{"formula": "Sn2SSe2Te", "sg": "P-3m1", "xc": "PBE+D3(BJ)", "density [g cm⁻³]": 5.964, "average nearest-neighbor distance [Å]": 2.778, "unit-cell parameter a [Å]": 3.829, "lattice parameter c [Å]": 24.35, "mean Sn-site bond distance (CN = 6) [Å]": 2.909}
{"formula": "Sn3SiO8", "sg": "P2/m", "case": "at 10 GPa", "xc": "PBE0@PBE", "calculated Eg [eV]": 4.54}
{"formula": "trigonal O8PbSiTi2", "sg": "P3m1, trigonal", "xc": "DFT-LDA", "electron effective mass m* [m_0]": 0.73}
{"formula": "cubic KLaNbO6Sn", "sg": "F-43m, cubic", "case": "at a pressure of 2.5 GPa", "xc": "optB88-vdW", "average DOS within approximately ±0.2 eV of the Fermi level [states/eV per atom]": 0.589}
{"formula": "orthorhombic NbRhRu5Ta", "sg": "Pmm2, orthorhombic", "xc": "PET-OMat-S (machine-learned potential)", "bulk modulus [GPa]": 251}
{"formula": "rhombohedral Ba2OTe", "sg": "R-3m, rhombohedral", "case": "ε_biax = +1.5% in the (11-20) plane", "xc": "DFT (PBEsol)", "calculated minimum direct band gap [eV]": 1.320, "experiment": "unstrained Ba2OTe (P4/nmm): band gap = 2.93 eV (single crystal, optical absorption edge)"}
{"formula": "alpha-manganese monotelluride", "case": "magnetic ordering: ferromagnetic", "xc": "DFT (PBE)", "remark": "doubtful", "formation enthalpy [eV atom⁻¹]": -0.09, "experiment": "MnTe (hexagonal, P63/mmc): formation enthalpy = -0.5659 eV/atom (298 K)"}
{"formula": "rhombohedral C5Ta4Zr", "sg": "R-3m, rhombohedral", "xc": "DFT (PBEsol)", "average DOS within approximately ±0.2 eV of the Fermi level [states/eV per atom]": 0.281}
{"formula": "trigonal Co2PdSi6", "sg": "P-3m1, trigonal", "xc": "DFT (PBEsol)", "volume [A^3/atom]": 13.5}
{"formula": "BaH2", "sg": "Fm-3m", "xc": "SevenNet-l3i5+D3(BJ) (machine-learned potential)", "volume [A^3/atom]": 20.9, "experiment": "BaH2 (Pnma): volume = 18.54 Å³/atom (diffraction)"}
{"formula": "trigonal cadmium difluoride", "sg": "P-3m1, trigonal", "xc": "HSE06@PBE", "calculated Eg [eV]": 4.50, "experiment": "CdF2 (Fm-3m): band gap = 8.0 eV (approximate value)"}
{"formula": "CoPtNi2Si4", "sg": "Pm", "case": "-0.8% uniaxial strain along [100]", "xc": "SevenNet-0 (machine-learned potential)", "strain energy [meV/atom]": 0.247, "σ_uniaxial (tensile > 0) [GPa]": -0.788}
{"formula": "cubic strontium titanium trioxide", "sg": "Pm-3m, cubic", "xc": "DFT-LDA", "frequency of the lowest Γ-point optical mode (negative values denote imaginary frequencies) [1/cm]": 22.39, "average high-frequency dielectric constant": 6.319, "experiment": "electronic permittivity = 5.1 (cubic perovskite, single crystal, ellipsometry)"}
{"formula": "monoclinic Al2As3GaInP", "sg": "Pm, monoclinic", "case": "ε_biax = +1% in the (001) plane", "xc": "DFT (PBEsol)", "remark": "doubtful", "harmonic mean of the directional hole effective masses [m_0]": 0.159}
{"formula": "hexagonal Cs3F9Fe2Zn", "sg": "P6_3/mmc, hexagonal", "xc": "PBE+U", "unit-cell parameter a [Å]": 6.256, "lattice parameter c [Å]": 14.88}
{"formula": "TiNbSi2", "sg": "Pmmm", "xc": "DFT-LDA", "average DOS within approximately ±0.2 eV of the Fermi level [states/eV per atom]": 0.588, "mean Fermi velocity ⟨vF⟩ [10⁵ m/s]": 4.616}